We ran r²SCAN on BaAgI2Br (space group C2) and found that its formation energy is -1.58 eV/atom. When In2TaAlB8 (space group P6/mmm) is calculated with r²SCAN+SOC, the formation energy is 0.01 eV/atom. When beryllium mercury zinc telluride (BeHgZnTe₃) (space group Imm2, orthorhombic) is calculated with MS0, the formation energy is -0.35 eV/atom. We ran PBEsol on D019 Fe3Sn (space group P63/mmc) (-0.5% uniaxial strain along [1-100]) and found that its volume is 13.2 Å³/atom. As measured, unstrained Fe3Sn (P63/mmc) has a volume of 13.98 Å³/atom (diffraction).